Computed values

PBEsol run on InNi3 in Pmmm, No. 47, lattice fixed to that of PdNi3 finished: calculated energy band gap = 0.0 eV [observed: unstrained InNi3 (P63/mmc): band gap = 0 eV (a metal, no gap)]
LDA run on CsCl-type RhZr finished: electronic DOS in a window of about ±0.2 eV centered on the Fermi energy = 0.885 states/eV per atom, avg. Fermi velocity vF = 5.729 10⁵ m/s
BLYP run on CuO6Zn5 in Cm, No. 8 finished: total magnetic moment per atom = 0.0 Bohr magnetons per atom
PBEsol run on orthorhombic CaCl2 in Pnnm, No. 58, under biaxial strain of +2% in the (100) plane, other dimensions fixed finished: elastic strain energy = 4.929 meV per atom, mean in-plane normal stress in the tension-positive convention = 1.411 GPa
PBE run on Ga2Ge3Mn9Pr3 in Pm, No. 6 finished: average volume per atom = 17 A^3/atom
PBEsol run on Ni4ZnZr in F-43m, No. 216, +1.6% strain applied along the [001] axis finished: calculated energy band gap = 0.0 eV
HSE06 run on AsNa in P2_12_12_1, No. 19 finished: calculated energy band gap = 1.2 eV
PBE run on Pb4S2SeTe in Pm, No. 6, biaxial ε∥ = +0.75%, (100) plane finished: electron band mass = 0.28 m_0
PET-OMAD-S (machine-learned potential) run on TiPd2Ag in Fm-3m finished: enthalpy of formation = -0.4 eV atom⁻¹
SevenNet-0 (machine-learned potential) run on Ga2Al2Sb3As in Cm finished: lowest zone-centre optic mode frequency (negative when imaginary) = 52.58 cm-1
PBE+U run on Cr2Fe3InO9 in Cmcm, No. 63 finished: total magnetic moment per atom = 0.1 Bohr magnetons per atom
LDA run on O9TeW2 in Cmmm, No. 65 finished: harmonic mean of the directional hole effective masses = 1.681 m_0
rev-vdW-DF2 run on 1T-PtS2 finished: Hill-averaged shear modulus GH = 39.56 GPa, modulus of elasticity (Hill average) = 94.73 GPa, elastic constant C11 = 209.8 GPa, elastic constant C12 = 62.64 GPa, elastic constant C13 = 29.34 GPa
PBE+D3(BJ) run on MoS8TaW2 in P-6m2, No. 187 finished: average volume per atom = 18 A^3/atom
PBEsol run on Hf3O8Zr in Amm2, No. 38 finished: crystal density = 9.504 g cm⁻³, ⟨dNN⟩ = 2.064 Å, cell parameter a = 3.572 Å, lattice parameter b = 7.142 Å, lattice parameter c = 10.34 Å, mean distance between the zirconium site and the 4 closest atoms = 2.070 Å
PBE run on cotunnite-type CaH2, [001], [100] shear strain component = +6.75% finished: elastic strain energy = 5.959 meV per atom, τ_shear = 2.367 GPa
HSE06 run on KNi2O4Rb3 in Amm2, No. 38, biaxial ε∥ = -1.2%, (001) plane (remark: doubtful: it includes the strain energy of another functional's geometry) finished: elastic strain energy = -0.813 meV per atom
PBEsol run on C2Na2Pd in P-3m1, No. 164, under biaxial strain of +2% in the (0001) plane, other dimensions fixed finished: ⟨dNN⟩ = 1.973 Å, d_min(Pd–first shell) = 1.970 Å, first-shell Pd bond distance (max.) = 1.970 Å
PBE run on Pb2TiZr in Pmma, No. 51, +1% strain applied along the [100] axis (remark: doubtful) finished: average volume per atom = 23 A^3/atom
r2SCAN run on CTa2 in Fd-3m, No. 227 (remark: doubtful: the cell is unstable against strain in DFT) finished: elastic constant C11 = 149.8 GPa, elastic constant C12 = 309.1 GPa, elastic constant C44 = 22.15 GPa
PBEsol run on LaO6RbSn2 in P4/mmm, No. 123, biaxial ε∥ = +1.5%, (100) plane finished: elastic strain energy = 5.662 meV per atom, mean in-plane normal stress in the tension-positive convention = 4.575 GPa
PBEsol run on Ga2Se3 in P6122, at 3 GPa finished: electron band mass = 0.36 m_0
PBE0 run on SiSn3 in P-4m2, No. 115, biaxial ε∥ = -1.5%, (100) plane finished: calculated energy band gap = 0.5 eV
rigid-ion Morse (force field) run on SiO2 in P42/mnm, on the lattice of GeO2 finished: elastic constant C11 = 252.2 GPa, elastic constant C12 = -25.11 GPa, elastic constant C13 = 192.3 GPa, elastic constant C33 = 323.0 GPa, elastic constant C44 = -14.46 GPa
LDA run on pyrite-type MgTe2 in Pa-3, No. 205, biaxial ε∥ = -1.5%, (111) plane finished: harmonic mean of the directional hole effective masses = 0.479 m_0
WC run on HfSe4Ti in Cmmm, No. 65 (remark: doubtful: it includes the strain energy of another functional's geometry) finished: enthalpy of formation = -1.1 eV atom⁻¹
HSE06 run on BiLiO3 in P2_1/c, No. 14, lattice fixed to that of LiNbO3 finished: calculated minimum direct energy gap = 2.219 eV [observed: unstrained BiLiO3 (Pccn): band gap = 1.63 eV]
PET-MAD-S 1.6 (machine-learned potential) run on Al2InO6Sc in P2_1/c, No. 14 finished: average volume per atom = 11 A^3/atom
PBE run on C5Mo6 in C2/m, No. 12, biaxial ε∥ = +1.6%, (001) plane finished: first-shell C bond distance (max.) = 2.270 Å, (001) out-of-plane strain = -1.150 %
PBEsol run on NiPtSi2 in Pmc2_1, No. 26, -1.2% strain applied along the [010] axis finished: average volume per atom = 13 A^3/atom
PET-MAD-S 1.6 (machine-learned potential) run on pre-perovskite PbTiO3 in I4/m, -1.5% biaxial strain in the (001) plane finished: average volume per atom = 14 A^3/atom [observed: unstrained PbTiO3 (I4/m): volume = 14.65 Å³/atom (293 K, diffraction)]
PBEsol run on O5Sb2 in P2_1/c, No. 14, biaxial ε∥ = -1.6%, (100) plane (remark: doubtful: this method may have relaxed the cell to another structure than the given one) finished: electron band mass = 0.20 m_0